First-principles data

PBE run on WTiO4 (Cmmm, orthorhombic), ε_[010] = +1%, uniaxial finished: lattice constant a = 6.689 Å, unit-cell parameter b = 6.994 Å, c-axis length = 2.863 Å, mass per unit volume = 7.331 g/cm3, nearest-neighbor distance averaged over all atoms = 1.997 Å, minimum distance from O to its nearest neighbors = 1.973 Å
PBE run on Hg2ZnTe3 (C2), -0.5% uniaxial strain along [100] finished: electron effective mass m* = 0.23 m_0
GW (G0W0@LDA) run on cubic barium zirconate (Pm-3m, cubic), -1.6% biaxial strain parallel to (110) finished: calculated direct gap E_g,dir = 4.934 eV; vs lab value: unstrained BaZrO3 (cubic perovskite, Pm-3m): smallest direct gap 4.89 eV (UV-visible transmittance)
WC run on RhPb2 (I4/mcm, tetragonal) finished: DOS near E_F (about ±0.2 eV) = 0.540 states/eV per atom
LDA run on NiAs-type molybdenum mononitride (P6_3/mmc, hexagonal) finished: lattice constant a = 2.820 Å, c-axis length = 5.612 Å, mass per unit volume = 9.447 g/cm3, nearest-neighbor distance averaged over all atoms = 2.149 Å, minimum distance from N to its nearest neighbors = 2.149 Å, d_max from N to its first coordination shell = 2.149 Å; vs lab value: MoN (hexagonal): density 9.2 g/cm³ (298 K)
PBE run on Mn3CoNi4 (Cmmm, orthorhombic), -0.8% biaxial strain parallel to (001) finished: lattice constant a = 5.254 Å, unit-cell parameter b = 13.44 Å, c-axis length = 2.680 Å, mass per unit volume = 8.044 g/cm3, nearest-neighbor distance averaged over all atoms = 2.500 Å, minimum distance from Co to its nearest neighbors = 2.486 Å
PBEsol run on PbBrI, sheet (remark: doubtful) finished: E_vac − E_CBM = 4.12 eV
PBEsol run on Nb3VO8 (Cmmm, orthorhombic) (remark: not the ground state) finished: DOS near E_F (about ±0.4 eV) = 0.474 states/eV per atom, near-E_F spin polarization = 27.79 %
PBEsol run on RuAl2Co (Fm-3m, cubic), P = 5 GPa finished: cell volume per atom = 12.0 Å³ per atom
PBEsol run on TiVO4 (Pc, monoclinic) finished: lattice constant a = 5.414 Å, unit-cell parameter b = 4.561 Å, c-axis length = 5.399 Å, mass per unit volume = 4.480 g/cm3, nearest-neighbor distance averaged over all atoms = 1.854 Å, ∠(a, c) of the conventional cell = 115.1 degrees
PBE run on Pt4GeSi3 (Pm, monoclinic), +1% uniaxial deformation along [010], cell otherwise fixed finished: DOS near E_F (about ±0.2 eV) = 0.248 states/eV per atom, strain energy per atom = 1.037 meV/atom, uniaxial tensile stress (negative in compression) = 2.170 GPa
LDA run on Cs2LiGaH4F2 (C2/m, monoclinic), ε_[001] = +1%, uniaxial (remark: doubtful) finished: hole effective mass (harmonic mean over directions) = 0.746 m_0